Computed values

Task: estimate the PBEsol result for tungsten dioxide (P42/mnm) (on the lattice of SnO2).
Answer: density of states N(E) averaged over approximately E_F ± 0.2 eV 0.830 states/eV per atom

Q: What does HSE06@PBE give for hafnium monocarbide (P3m1)?
A: The computed E_g^dir is 1.393 eV.

Task: estimate the SevenNet-l3i5 (machine-learned potential) result for GeSiO4 (Cmmm).
Answer: mean atomic volume 8.8 Å³/atom

Q: What does MACE-MPA-0 (machine-learned potential) give for beta-dimolybdenum nitride (-1% biaxial strain in the (001) plane)?
A: The mean atomic volume is 12.2 Å³/atom.
In the lab, unstrained Mo2N (I41/amd) shows a volume of 11.76 Å³/atom (diffraction).

Q: What does optB88-vdW give for AlBP2 (P3m1)?
A: The density of states N(E) averaged over approximately E_F ± 0.2 eV is 0.296 states/eV per atom.

Task: estimate the HSE06@PBE result for Ga5P2As2Sb (Cm) (-1% biaxial strain in the (001) plane).
Answer: computed band gap 1.32 eV

Task: estimate the PBEsol result for Ti2CuAl2 (R3m).
Answer: density 4.576 g/cc, mean nearest-neighbour distance 2.687 Å, a 2.857 Å, length of lattice vector c 32.84 Å and average distance from the Ti site to its 12 nearest neighbors 2.811 Å

Task: estimate the PBE result for V2RuFe (P4/mmm).
Answer: mean atomic volume 12.8 Å³/atom

Q: What does EAM (force field) give for Fe2PtNi (Pmm2) (-1% biaxial strain in the (010) plane)?
A: The mean atomic volume is 11.6 Å³/atom.

Task: estimate the revPBE result for IrAu3N (Pm-3m).
Answer: mean atomic volume 16.2 Å³/atom

Task: estimate the r2SCAN result for Sc2Te2Se (I-4m2) (remark: doubtful: it includes the strain energy of another functional's geometry).
Answer: formation energy per atom -1.27 eV per atom

Q: What does PET-MAD-S 1.6 (machine-learned potential) give for InAl5As6 (Pmm2)?
A: The Debye characteristic temperature from elastic data is 347.0 K.

Q: What does PBEsol give for InAl3N4 (Cm) (-3% uniaxial strain along [010])?
A: The mean atomic volume is 11.5 Å³/atom.

Q: What does PBEsol give for CuAu-ordered GaAlN2?
A: The E − E(Cm) is 9.89 meV/atom.

Task: estimate the PBEsol result for lead metasilicate (Pm-3m).
Answer: Hill-averaged Poisson ratio 0.253, polycrystalline P-wave velocity 6.534 km/s, transverse elastic wave velocity in the polycrystal 3.760 km/s and Debye characteristic temperature from elastic data 572.5 K

Task: estimate the rev-vdW-DF2 result for Pb2Bi2Se5 (P-3m1).
Answer: lowest ω_opt(Γ) (< 0 if imaginary) 28.05 cm⁻¹

Task: estimate the PET-OMat-S (machine-learned potential) result for Ti4Ir7Co (C2/m).
Answer: compression modulus 233 GPa

Task: estimate the r2SCAN result for Lu2Si3N4O3 (P-421m) (remark: without LO-TO splitting).
Answer: highest Γ-point phonon frequency 1090 cm⁻¹

Task: estimate the PBE result for FePd2PtNi4 (P4mm) (+0.75% uniaxial strain along [001]).
Answer: mean atomic volume 12.9 Å³/atom

Task: estimate the r2SCAN result for La3Sc (Imm2) (-1.2% uniaxial strain along [010]).
Answer: ⟨v_F⟩ 1.991 10⁵ m/s, strain energy E_s 0.788 meV/atom and uniaxial tensile stress (negative in compression) -0.524 GPa

Task: estimate the PET-OMAD-S (machine-learned potential) result for GaAl2 (I4/mmm).
Answer: formation energy per atom 0.02 eV per atom

Task: estimate the PBE result for wolframite-type scandium tantalate.
Answer: shortest Sc nearest-neighbour distance 2.092 Å and longest center-to-vertex distance in the Sc coordination polyhedron 2.191 Å

Task: estimate the PBE result for Na3BrI2 (P-3m1) (+1% biaxial strain in the (0001) plane).
Answer: lowest ω_opt(Γ) (< 0 if imaginary) 42.58 cm⁻¹ and mean clamped-ion dielectric constant 3.178

Task: estimate the PBE result for silicon dioxide (C2/c) (-1.5% biaxial strain in the (001) plane).
Answer: longest center-to-vertex distance in the O coordination polyhedron 1.638 Å and perpendicular strain ε_⊥ along the (001) normal -0.103 %